Simulation summary

Li<sub>4</sub>OS<sub>3</sub>Zr (space group #36) by SevenNet-l3i5 (machine-learned potential) => volume 18.0 Å³ per atom
Nb<sub>3</sub>Si (space group #221) by r2SCAN => energy of formation -0.28 eV per atom
L12 MnPt<sub>3</sub> (space group #221), no spin by PBEsol => density of states within about 0.4 eV of the Fermi level 1.868 states/eV per atom, energy relative to the ferromagnetic start 1230 meV per Mn atom
Cr4AlS8 (space group F-43m) by WC => net moment 0.06 μB per atom
cubic BaTiO3 (space group Pm-3m) by r2SCAN => volume 12.7 Å³ per atom [experiment: volume 12.86 Å³/atom (diffraction)]
Mg<sub>3</sub>Sb<sub>2</sub> (space group #164), on the lattice of Mg3Bi2 by PBEsol (remark: doubtful) => shear modulus (Hill average) 14.10 GPa, Young's modulus (Hill average) 37.07 GPa, elastic constant C11 61.91 GPa, elastic constant C12 27.58 GPa, elastic constant C13 14.81 GPa, elastic constant C33 62.90 GPa [experiment: unstrained Mg3Sb2 (P-3m1): shear modulus 15.7 GPa (resonant ultrasound spectroscopy), Young's modulus 41 GPa (approximate value)]
ordered Ga<sub>0.8</sub>Al<sub>0.2</sub>As (space group #44), -2.25% uniaxial strain along [100], other dimensions held by GFN1-xTB (tight binding) => energy relative to the unstrained cell 3.865 meV/atom, uniaxial stress, positive in tension -2.450 GPa
ordered Sn<sub>0.25</sub>Si<sub>0.75</sub> (space group #42) by PET-MAD-S 1.6 (machine-learned potential) (remark: without LO-TO splitting) => top optical phonon 463 cm⁻¹
Ge<sub>2</sub>InSbTe<sub>5</sub> (space group #164), P-3m1 order with 33% unlike pairs by r²SCAN+rVV10 => density of states within about 0.4 eV of the Fermi level 0.299 states/eV per atom
AuBiClN (space group #160) by rev-vdW-DF2 => density 9.548 g/cm³, mean distance to the nearest neighbour 2.550 Å, lattice constant a 3.841 Å, lattice constant c 18.59 Å, mean distance from the Au site to its 6 nearest neighbours 2.730 Å
wurtzite BN by PBEsol => elastic constant C33 1046 GPa, elastic constant C44 333.2 GPa, Poisson's ratio (Hill average) 0.121, Vickers hardness (empirical estimate) 58.78 GPa, longitudinal speed of sound in a polycrystal 16.06 km/s, transverse speed of sound in a polycrystal 10.54 km/s [experiment: Knoop hardness 3400 kgf/mm² (wurtzite), longitudinal speed of sound 16000 m/s (wurtzite, orientational average, inelastic X-ray scattering), transverse speed of sound 11450 m/s (wurtzite, orientational average, inelastic X-ray scattering); BN (cubic, F-43m): Poisson's ratio 0.12 (polycrystal, 298 K)]
Te<sub>2</sub>Zr (space group #164), +1.5% biaxial strain in the (0001) plane, other dimensions held by LDA (remark: without LO-TO splitting) => top optical phonon 216 cm⁻¹
Cs3BrI2 (space group P4/mmm), +1% biaxial strain in the (001) plane by PBEsol => lowest optical phonon at the zone centre (negative if imaginary) 24.79 cm⁻¹
AuAgSn (space group R3m) by r2SCAN => energy of formation 0.11 eV per atom
KBr (space group Fm-3m), on the lattice of KI by PBE+D3(BJ) => shear modulus (Hill average) 7.10 GPa, Young's modulus (Hill average) 16.67 GPa, elastic constant C11 17.77 GPa, elastic constant C12 3.88 GPa, elastic constant C44 7.21 GPa [experiment: unstrained KBr (cubic, Fm-3m): Young's modulus 26.9 GPa (single crystal); unstrained KBr (rocksalt, Fm-3m): shear modulus 7.2 GPa]
In2GaP2As (space group Imm2), +0.75% biaxial strain in the (001) plane by PBE => volume 25.7 Å³ per atom
body-centered cubic Al by revPBE+D3(BJ) => density of states within about 0.2 eV of the Fermi level 0.398 states/eV per atom, energy relative to the fcc structure 119.7 meV/atom
cubic BaO<sub>3</sub>Zr (space group #221) by HSE06@PBE => calculated band gap 4.98 eV [experiment: band gap 4.8 eV (cubic perovskite, powder, UV-visible spectroscopy)]
AsGa<sub>2</sub>InP<sub>2</sub> (space group #119) by PBE (remark: doubtful: it includes the strain energy of another functional's geometry) => energy of formation -0.31 eV per atom
CaSb<sub>2</sub>Zn<sub>2</sub> (space group #164), +3% biaxial strain in the (0001) plane by LDA => density of states within about 0.2 eV of the Fermi level 0.101 states/eV per atom, mean in-plane stress, positive in tension 3.090 GPa
AgIn (space group #187), -2% uniaxial strain along [11-20] by PBEsol => lattice constant c 4.540 Å, density 9.270 g/cm³, mean distance to the nearest neighbour 2.916 Å, shortest distance from In to its first shell of neighbours 2.916 Å, longest distance from In to its first shell of neighbours 3.216 Å, mean transverse strain 1.059 %
BiS<sub>2</sub>Si<sub>2</sub>V (space group #99) by RPBE => density of states within about 0.2 eV of the Fermi level 0.433 states/eV per atom, spin polarisation near the Fermi level 50.82 %, largest spin moment on one atom 1.133 μB
LuMgOsY (space group #216) by PBEsol => volume 20.7 Å³ per atom
ordered Mg<sub>0.375</sub>Zn<sub>0.625</sub>S (space group #6) by r2SCAN => calculated band gap 2.98 eV
GaN<sub>5</sub>Sr<sub>6</sub> (space group #193) by PBE => calculated band gap 0.31 eV
AsF<sub>4</sub>In (space group #65) by PBE (remark: doubtful) => hole mass (harmonic mean over directions) 1.352 m_e
Sn (space group Pm-3m) by PET-OMat-S (machine-learned potential) => highest zone-centre vibration of the computed cell 110.2 cm⁻¹
O<sub>2</sub>Si (space group #9), -1.2% uniaxial strain along [010] by PBEsol => energy relative to the unstrained cell 0.488 meV/atom, uniaxial stress, positive in tension -0.532 GPa
Ba<sub>2</sub>NbO<sub>6</sub>Sc (space group #123) by PBE (remark: doubtful) => mean electron mass 0.45 electron masses
DyMn2Si2 (space group I4/mmm) by AM05+U => density of states within about 0.2 eV of the Fermi level 1.399 states/eV per atom, spin polarisation near the Fermi level -63.26 %, largest spin moment on one atom 4.504 μB
NaBaBi (space group P-62m), +0.75% biaxial strain in the (0001) plane by PBE+D3(BJ) => calculated smallest direct gap 0.336 eV
KO<sub>6</sub>Sn<sub>2</sub>Y (space group #121) by PBEsol => lattice constant a 5.556 Å, lattice constant c 8.222 Å, density 6.038 g/cm³, mean distance to the nearest neighbour 2.145 Å